First-principles data

When Rh2Si (space group Pnma) is calculated with optB88-vdW, the cell volume per atom is 13.5 Å3/atom. In the lab, Sc2O3 (Ia-3) shows a shear modulus of 90.5 GPa (on a polycrystal), a Young's modulus of 200 GPa (cubic) and a Poisson's ratio of 0.288 (polycrystal, 99.8% dense, ultrasonic pulse-echo). We ran r2SCAN+D3 on cubic Sc2O3 (space group Ia-3) and found that its polycrystalline shear modulus G is 87.5 GPa, its polycrystalline Young's modulus E is 227 GPa, its isotropic Poisson's ratio is 0.296, its second-order elastic constant C11 is 291 GPa, its second-order elastic constant C12 is 133 GPa and its second-order elastic constant C13 is 133 GPa. We ran r2SCAN+rVV10, corrected for spin-orbit coupling on eulytite (Bi4O12Si3) and found that its ΔHf is -2.12 eV/atom. When Br2Mn (P-3m1) is measured, a = 3.89 Å. When Br2Mn (space group P-3m1, no. 164) is calculated with RPBE, the unit-cell edge length a is 3.958 Å and the c-axis lattice parameter is 7.859 Å. In the lab, Nb5Ga3 (I4/mcm) shows a volume of 16.78 Å³/atom (diffraction). When Nb5Ga3 (space group I4/mcm) is calculated with OFR2, the cell volume per atom is 16.6 Å3/atom. When BaS5Sn2 (space group Pccn, no. 56) is calculated with r2SCAN+rVV10, corrected for spin-orbit coupling, the ΔHf is -1.04 eV/atom. In experiments on F3KMg (Pm-3m), the shear modulus is 48.75 GPa (cubic perovskite, 293 K, Hill average of single-crystal elastic constants, ultrasonic pulse), the Poisson's ratio is 0.233 (cubic perovskite, 293 K, Hill average of single-crystal elastic constants, ultrasonic pulse), the C11 is 138 GPa and the C12 is 44.1 GPa (298 K, ultrasonic pulse superposition). We ran rev-vdW-DF2 on parascandolaite (F3KMg) and found that its polycrystalline shear modulus G is 47.2 GPa, its polycrystalline Young's modulus E is 116 GPa, its isotropic Poisson's ratio is 0.228, its second-order elastic constant C11 is 135 GPa, its second-order elastic constant C12 is 39.1 GPa and its second-order elastic constant C13 is 39.1 GPa. When K2NiF4-type Ba2S4Zr (geometry: r2SCAN-rVV10) is calculated with an optimally tuned hybrid with spin-orbit coupling, the theoretical lowest direct bandgap is 1.87 eV. We ran SCAN on CaMgO4Si olivine and found that its second-order elastic constant C33 is 228 GPa, its second-order elastic constant C44 is 66.1 GPa and its second-order elastic constant C66 is 55.9 GPa. In experiments on Co2Si (Pnma), the volume is 10.89 Å³/atom (diffraction). When α-Co2Si is calculated with r2SCAN meta-GGA, the cell volume per atom is 10.5 Å3/atom. In experiments on Fe5O12Y3 (Ia-3d), the shear modulus is 78.33 GPa (garnet, 293 K, Hill average of single-crystal elastic constants, ultrasonic pulse), the Young's modulus is 201.7 GPa (garnet, 296 K, Hill average of single-crystal stiffnesses), the Poisson's ratio is 0.294 (garnet, 293 K, Hill average of single-crystal elastic constants, ultrasonic pulse), the C11 is 268 GPa (298 K, ultrasonic velocities) and the C12 is 107.7 GPa (garnet, single crystal, 300 K). We ran DFT (PBEsol) on Fe5O12Y3 (space group Ia-3d, no. 230) and found that its polycrystalline shear modulus G is 68.6 GPa, its polycrystalline Young's modulus E is 180 GPa, its isotropic Poisson's ratio is 0.312, its second-order elastic constant C11 is 252 GPa, its second-order elastic constant C12 is 114 GPa and its second-order elastic constant C13 is 114 GPa. In the lab, BaO4W (I41/a) shows a formation enthalpy of -407 kcal/mol (298 K). When tetragonal BaO4W is calculated with r2SCAN, corrected for spin-orbit coupling, the ΔHf is -2.87 eV/atom.